When CuAu-ordered GaAlAs2 (#115) (uniaxially strained by -0.8% along [001]) is calculated with PBEsol on HSE06 bands+SOC, the spherically averaged electron mobility μn (300 K) is 1272 cm²/(V s), the μe along the stress axis at 300 K is 1308 cm²/(V s), the μn (⊥ stress, avg., 300 K) is 1254 cm²/(V s), the isotropically averaged hole mobility (T = 300 K) is 228.9 cm²/(V s), the 300 K mobility of holes in the loading direction is 255.8 cm²/(V s) and the 300 K mobility of holes averaged over directions perpendicular to the stress is 215.4 cm²/(V s).

We ran PBEsol on HSE06 bands+SOC on zinc silicon nitride (#156) (-1% (10-10) biaxial strain) and found that its spherically averaged electron mobility μn (300 K) is 437.0 cm²/(V s), its average in-plane electron mobility at 300 K (strain plane) is 415.4 cm²/(V s), its out-of-plane component of the electron mobility μn under in-plane strain (300 K) is 480.3 cm²/(V s), its isotropically averaged hole mobility (T = 300 K) is 40.73 cm²/(V s), its average μh in the strain plane at 300 K is 46.34 cm²/(V s) and its hole mobility μh normal to the plane of strain at 300 K is 29.52 cm²/(V s).

When rock-salt BaSe (Fm-3m) (-2% biaxial strain in the (001) plane) is calculated with PBEsol on HSE06 bands+SOC, the spherically averaged electron mobility μn (300 K) is 45.80 cm²/(V s), the average in-plane electron mobility at 300 K (strain plane) is 46.35 cm²/(V s) and the out-of-plane component of the electron mobility μn under in-plane strain (300 K) is 44.68 cm²/(V s).

We ran PBEsol on HSE06 bands+SOC on CdS (P63/mmc) and found that its spherically averaged electron mobility μn (300 K) is 456.1 cm²/(V s), its electron mobility in the ab plane at 300 K is 462.7 cm²/(V s), its electron mobility along the c axis at 300 K is 443.0 cm²/(V s), its isotropically averaged hole mobility (T = 300 K) is 17.35 cm²/(V s), its hole mobility within the (001) plane at 300 K is 20.08 cm²/(V s) and its mobility of holes in the c direction at 300 K is 11.90 cm²/(V s). In experiments on CdS (P63mc), the electron mobility is 300 cm²/(V s) (1.4e+17 carriers per cm³, 300 K, Hall mobility, d.c. Hall effect), the electron mobility is 265 cm²/(V s) (in the basal plane, 295 K, drift mobility, time of flight) and the hole mobility is 15 cm²/(V s) (in the basal plane, 295 K, drift mobility, time of flight). In experiments on CdS (hexagonal, P63mc), the electron mobility is 350 cm²/(V s) (300 K). In experiments on CdS (wurtzite, P63mc), the hole mobility is 50 cm²/(V s) (300 K) and the hole mobility is 48 cm²/(V s).

When zinc-blende beryllium sulfide (#216) (pressurized to 9 GPa) is calculated with PBEsol on HSE06 bands+SOC, the spherically averaged electron mobility μn (300 K) is 897.7 cm²/(V s) and the isotropically averaged hole mobility (T = 300 K) is 233.1 cm²/(V s).

We ran PBEsol on HSE06 bands+SOC on ScInN2 (#156) (+2.4% (0001) biaxial strain) and found that its spherically averaged electron mobility μn (300 K) is 434.9 cm²/(V s), its average in-plane electron mobility at 300 K (strain plane) is 542.5 cm²/(V s) and its out-of-plane component of the electron mobility μn under in-plane strain (300 K) is 219.9 cm²/(V s).

We ran PBEsol on HSE06 bands+SOC on 2H-tin disulfide and found that its spherically averaged electron mobility μn (300 K) is 76.62 cm²/(V s), its electron mobility in the ab plane at 300 K is 81.47 cm²/(V s), its electron mobility along the c axis at 300 K is 66.92 cm²/(V s), its average in-plane electron mobility at 300 K (strain plane) is 81.47 cm²/(V s), its out-of-plane component of the electron mobility μn under in-plane strain (300 K) is 66.92 cm²/(V s) and its isotropically averaged hole mobility (T = 300 K) is 15.79 cm²/(V s). Measurements on it find an electron mobility of 18 cm²/(V s) (Hall mobility, n-type), an electron mobility of 50 cm²/(V s) (single crystal) and an electron mobility of 51.5 cm²/(V s) (295 K, Hall mobility, highest value in a review's table).

When wurtzite zinc oxide (pressurized to 2 GPa) is calculated with PBEsol on HSE06 bands+SOC, the spherically averaged electron mobility μn (300 K) is 296.9 cm²/(V s), the electron mobility in the ab plane at 300 K is 321.3 cm²/(V s) and the electron mobility along the c axis at 300 K is 248.3 cm²/(V s). Experimentally, ZnO (P63mc) at ambient pressure has an electron mobility of 150 cm²/(V s) (in the basal plane). Experimentally, ZnO (wurtzite, P63mc) at ambient pressure has an electron mobility of 200 cm²/(V s) (bulk) and an electron mobility of 170 cm²/(V s) (single crystal, along c, 300 K, Hall mobility).

When delafossite silver indium oxide (pressurized to 8 GPa) is calculated with PBEsol on HSE06 bands+SOC, the spherically averaged electron mobility μn (300 K) is 312.8 cm²/(V s), the electron mobility in the ab plane at 300 K is 266.3 cm²/(V s), the electron mobility along the c axis at 300 K is 405.9 cm²/(V s), the isotropically averaged hole mobility (T = 300 K) is 28.01 cm²/(V s), the hole mobility within the (001) plane at 300 K is 29.90 cm²/(V s) and the mobility of holes in the c direction at 300 K is 24.23 cm²/(V s). Measurements on AgInO2 (delafossite, R-3m) find an electron mobility of 1.4 cm²/(V s) (film, 3.3e+20 carriers per cm³, 298 K, Hall mobility, n-type, Sn doped).

When lithium borocarbide (#194) (uniaxially strained by +1% along [1-100]) is calculated with PBEsol on HSE06 bands+SOC, the spherically averaged electron mobility μn (300 K) is 436.2 cm²/(V s), the μe along the stress axis at 300 K is 369.2 cm²/(V s), the μn (⊥ stress, avg., 300 K) is 469.7 cm²/(V s), the isotropically averaged hole mobility (T = 300 K) is 114.8 cm²/(V s), the 300 K mobility of holes in the loading direction is 92.73 cm²/(V s) and the 300 K mobility of holes averaged over directions perpendicular to the stress is 125.8 cm²/(V s).

We ran PBEsol on HSE06 bands+SOC on SrAlGeH (#156) and found that its spherically averaged electron mobility μn (300 K) is 180.0 cm²/(V s), its electron mobility in the ab plane at 300 K is 242.8 cm²/(V s), its electron mobility along the c axis at 300 K is 54.38 cm²/(V s), its isotropically averaged hole mobility (T = 300 K) is 229.9 cm²/(V s), its hole mobility within the (001) plane at 300 K is 264.6 cm²/(V s) and its mobility of holes in the c direction at 300 K is 160.6 cm²/(V s).

When wurtzite indium nitride (#186) (+1.5% (0001) biaxial strain) is calculated with PBEsol on HSE06 bands+SOC, the spherically averaged electron mobility μn (300 K) is 5092 cm²/(V s), the average in-plane electron mobility at 300 K (strain plane) is 5499 cm²/(V s), the out-of-plane component of the electron mobility μn under in-plane strain (300 K) is 4277 cm²/(V s), the isotropically averaged hole mobility (T = 300 K) is 61.76 cm²/(V s), the average μh in the strain plane at 300 K is 46.38 cm²/(V s) and the hole mobility μh normal to the plane of strain at 300 K is 92.50 cm²/(V s). Experiment gives InN (wurtzite, P63mc) an electron mobility of 3200 cm²/(V s) (298 K, low doping). Experiment gives unstrained InN (wurtzite, P63mc) a hole mobility of 30 cm²/(V s) (300 K).

We ran PBEsol on HSE06 bands+SOC on TiSiC2 (#115) (remark: doubtful) and found that its spherically averaged electron mobility μn (300 K) is 739.5 cm²/(V s), its electron mobility in the ab plane at 300 K is 458.2 cm²/(V s), its average in-plane electron mobility at 300 K (strain plane) is 880.1 cm²/(V s) and its out-of-plane component of the electron mobility μn under in-plane strain (300 K) is 458.2 cm²/(V s).

We ran PBEsol on HSE06 bands+SOC on AlBAs2 (R3m) (-2.25% biaxial strain in the (0001) plane) and found that its spherically averaged electron mobility μn (300 K) is 333.1 cm²/(V s), its average in-plane electron mobility at 300 K (strain plane) is 265.2 cm²/(V s), its out-of-plane component of the electron mobility μn under in-plane strain (300 K) is 468.9 cm²/(V s), its isotropically averaged hole mobility (T = 300 K) is 701.4 cm²/(V s), its average μh in the strain plane at 300 K is 961.6 cm²/(V s) and its hole mobility μh normal to the plane of strain at 300 K is 181.0 cm²/(V s).

We ran PBEsol on HSE06 bands+SOC on rock-salt CaS (Fm-3m) (-0.75% biaxial strain in the (001) plane) and found that its spherically averaged electron mobility μn (300 K) is 86.88 cm²/(V s), its average in-plane electron mobility at 300 K (strain plane) is 86.04 cm²/(V s), its out-of-plane component of the electron mobility μn under in-plane strain (300 K) is 88.54 cm²/(V s), its isotropically averaged hole mobility (T = 300 K) is 36.16 cm²/(V s), its average μh in the strain plane at 300 K is 37.59 cm²/(V s) and its hole mobility μh normal to the plane of strain at 300 K is 33.30 cm²/(V s).

We ran PBEsol on HSE06 bands+SOC on cubic boron arsenide (+2.25% (001) biaxial strain) and found that its spherically averaged electron mobility μn (300 K) is 1937 cm²/(V s), its average in-plane electron mobility at 300 K (strain plane) is 2691 cm²/(V s), its out-of-plane component of the electron mobility μn under in-plane strain (300 K) is 429.4 cm²/(V s), its isotropically averaged hole mobility (T = 300 K) is 8609 cm²/(V s), its average μh in the strain plane at 300 K is 8925 cm²/(V s) and its hole mobility μh normal to the plane of strain at 300 K is 7979 cm²/(V s).

When rutile SnO2 (P42/mnm) (-0.5% biaxial strain in the (001) plane) is calculated with PBEsol on HSE06 bands+SOC, the spherically averaged electron mobility μn (300 K) is 330.4 cm²/(V s), the average in-plane electron mobility at 300 K (strain plane) is 282.8 cm²/(V s) and the out-of-plane component of the electron mobility μn under in-plane strain (300 K) is 425.6 cm²/(V s). Experiment gives SnO2 (rutile, P42/mnm) an electron mobility of 240 cm²/(V s) (highest reported, undoped).

We ran PBEsol on HSE06 bands+SOC on antifluorite sodium sulfide (+3% (110) biaxial strain) and found that its spherically averaged electron mobility μn (300 K) is 74.66 cm²/(V s), its average in-plane electron mobility at 300 K (strain plane) is 74.46 cm²/(V s) and its out-of-plane component of the electron mobility μn under in-plane strain (300 K) is 75.06 cm²/(V s).

When stishovite (silica) (#136) (pressurized to 8 GPa) is calculated with PBEsol on HSE06 bands+SOC, the spherically averaged electron mobility μn (300 K) is 370.7 cm²/(V s), the electron mobility in the ab plane at 300 K is 332.1 cm²/(V s) and the electron mobility along the c axis at 300 K is 447.7 cm²/(V s). Experiment gives SiO2 (amorphous) at ambient pressure an electron mobility of 20 cm²/(V s) (300 K, lattice mobility). Experiment gives SiO2 (amorphous, fused quartz) at ambient pressure an electron mobility of 20.2 cm²/(V s) (300 K, drift mobility, low-field). Experiment gives SiO2 (phase not stated) at ambient pressure an electron mobility of 20 cm²/(V s) (300 K).

We ran PBEsol on HSE06 bands+SOC on Sc2AlN3 (#139) and found that its spherically averaged electron mobility μn (300 K) is 432.4 cm²/(V s), its electron mobility in the ab plane at 300 K is 611.2 cm²/(V s), its electron mobility along the c axis at 300 K is 74.92 cm²/(V s), its isotropically averaged hole mobility (T = 300 K) is 256.9 cm²/(V s), its hole mobility within the (001) plane at 300 K is 297.8 cm²/(V s) and its mobility of holes in the c direction at 300 K is 175.3 cm²/(V s).

We ran PBEsol on HSE06 bands+SOC on diamond cubic Si (Fd-3m) and found that its spherically averaged electron mobility μn (300 K) is 1475 cm²/(V s) and its isotropically averaged hole mobility (T = 300 K) is 553.4 cm²/(V s). In the lab, it shows an electron mobility of 1500 cm²/(V s) (cubic, 298 K) and a hole mobility of 480 cm²/(V s) (295 K, drift mobility).

We ran PBEsol on HSE06 bands+SOC on zinc-blende gallium arsenide (#216) and found that its spherically averaged electron mobility μn (300 K) is 9182 cm²/(V s) and its isotropically averaged hole mobility (T = 300 K) is 399.6 cm²/(V s). In experiments on it, the electron mobility is 8800 cm²/(V s) (low-field) and the hole mobility is 400 cm²/(V s) (low field).

When wurtzite aluminum nitride (pressurized to 4.5 GPa) is calculated with PBEsol on HSE06 bands+SOC, the spherically averaged electron mobility μn (300 K) is 715.3 cm²/(V s), the electron mobility in the ab plane at 300 K is 836.6 cm²/(V s), the electron mobility along the c axis at 300 K is 472.5 cm²/(V s), the isotropically averaged hole mobility (T = 300 K) is 66.04 cm²/(V s), the hole mobility within the (001) plane at 300 K is 26.92 cm²/(V s) and the mobility of holes in the c direction at 300 K is 144.3 cm²/(V s). In experiments on AlN (P63mc) at ambient pressure, the electron mobility is 426 cm²/(V s) and the hole mobility is 14 cm²/(V s) (298 K). In experiments on AlN (wurtzite, P63mc) at ambient pressure, the hole mobility is 14 cm²/(V s) (300 K, intrinsic) and the hole mobility is 14 cm²/(V s) (highest value).

When AlBN2 (#160) is calculated with PBEsol on HSE06 bands+SOC, the spherically averaged electron mobility μn (300 K) is 247.8 cm²/(V s), the electron mobility in the ab plane at 300 K is 215.7 cm²/(V s), the electron mobility along the c axis at 300 K is 312.1 cm²/(V s), the average in-plane electron mobility at 300 K (strain plane) is 215.7 cm²/(V s) and the out-of-plane component of the electron mobility μn under in-plane strain (300 K) is 312.1 cm²/(V s).

When InAlN2 (#160) (-3% (0001) biaxial strain) is calculated with PBEsol on HSE06 bands+SOC, the spherically averaged electron mobility μn (300 K) is 914.9 cm²/(V s), the average in-plane electron mobility at 300 K (strain plane) is 757.1 cm²/(V s), the out-of-plane component of the electron mobility μn under in-plane strain (300 K) is 1230 cm²/(V s), the isotropically averaged hole mobility (T = 300 K) is 36.90 cm²/(V s), the average μh in the strain plane at 300 K is 50.65 cm²/(V s) and the hole mobility μh normal to the plane of strain at 300 K is 9.387 cm²/(V s).

We ran PBEsol on HSE06 bands+SOC on RbScS2 (#166) and found that its spherically averaged electron mobility μn (300 K) is 36.93 cm²/(V s), its electron mobility in the ab plane at 300 K is 41.39 cm²/(V s) and its electron mobility along the c axis at 300 K is 28.01 cm²/(V s).

We ran PBEsol on HSE06 bands+SOC on YScGaN3 (#156) (-1.5% (0001) biaxial strain) and found that its spherically averaged electron mobility μn (300 K) is 346.3 cm²/(V s), its average in-plane electron mobility at 300 K (strain plane) is 349.9 cm²/(V s), its out-of-plane component of the electron mobility μn under in-plane strain (300 K) is 339.0 cm²/(V s), its isotropically averaged hole mobility (T = 300 K) is 171.7 cm²/(V s), its average μh in the strain plane at 300 K is 81.32 cm²/(V s) and its hole mobility μh normal to the plane of strain at 300 K is 352.5 cm²/(V s).

We ran PBEsol on HSE06 bands+SOC on AlBNP (#156) (uniaxially strained by +1% along [11-20]) and found that its spherically averaged electron mobility μn (300 K) is 336.4 cm²/(V s), its μe along the stress axis at 300 K is 272.6 cm²/(V s), its μn (⊥ stress, avg., 300 K) is 368.3 cm²/(V s), its isotropically averaged hole mobility (T = 300 K) is 235.9 cm²/(V s), its 300 K mobility of holes in the loading direction is 210.9 cm²/(V s) and its 300 K mobility of holes averaged over directions perpendicular to the stress is 248.5 cm²/(V s).

When InGaN2 (#156) is calculated with PBEsol on HSE06 bands+SOC, the spherically averaged electron mobility μn (300 K) is 1705 cm²/(V s), the electron mobility in the ab plane at 300 K is 1603 cm²/(V s), the electron mobility along the c axis at 300 K is 1909 cm²/(V s), the average in-plane electron mobility at 300 K (strain plane) is 1603 cm²/(V s), the out-of-plane component of the electron mobility μn under in-plane strain (300 K) is 1909 cm²/(V s) and the isotropically averaged hole mobility (T = 300 K) is 48.36 cm²/(V s).

We ran PBEsol on HSE06 bands+SOC on zinc-blende aluminum arsenide (+0.75% (110) biaxial strain) and found that its spherically averaged electron mobility μn (300 K) is 434.3 cm²/(V s), its average in-plane electron mobility at 300 K (strain plane) is 458.4 cm²/(V s), its out-of-plane component of the electron mobility μn under in-plane strain (300 K) is 386.0 cm²/(V s), its isotropically averaged hole mobility (T = 300 K) is 260.9 cm²/(V s), its average μh in the strain plane at 300 K is 150.3 cm²/(V s) and its hole mobility μh normal to the plane of strain at 300 K is 482.0 cm²/(V s). In the lab, unstrained AlAs (F-43m) shows a hole mobility of 105 cm²/(V s) (300 K, Hall mobility, relatively pure samples). In the lab, unstrained AlAs (cubic, F-43m) shows an electron mobility of 180 cm²/(V s) (300 K).

When CuPt-ordered InGaP2 is calculated with PBEsol on HSE06 bands+SOC, the spherically averaged electron mobility μn (300 K) is 2187 cm²/(V s), the electron mobility in the ab plane at 300 K is 2395 cm²/(V s), the electron mobility along the c axis at 300 K is 1771 cm²/(V s), the isotropically averaged hole mobility (T = 300 K) is 219.8 cm²/(V s), the hole mobility within the (001) plane at 300 K is 283.4 cm²/(V s) and the mobility of holes in the c direction at 300 K is 92.65 cm²/(V s). Experiment gives Ga0.5In0.5P (alloy, F-43m) an electron mobility of 3000 cm²/(V s) (2e+15 carriers per cm³, 300 K, undoped, n-type) and a hole mobility of 40 cm²/(V s) (1e+18 carriers per cm³, 300 K, p-type, Zn-doped).

We ran PBEsol on HSE06 bands+SOC on YSeH (#187) (uniaxially strained by +1.6% along [11-20]) and found that its spherically averaged electron mobility μn (300 K) is 361.9 cm²/(V s), its μe along the stress axis at 300 K is 437.1 cm²/(V s), its μn (⊥ stress, avg., 300 K) is 324.3 cm²/(V s), its isotropically averaged hole mobility (T = 300 K) is 426.7 cm²/(V s), its 300 K mobility of holes in the loading direction is 565.4 cm²/(V s) and its 300 K mobility of holes averaged over directions perpendicular to the stress is 357.4 cm²/(V s).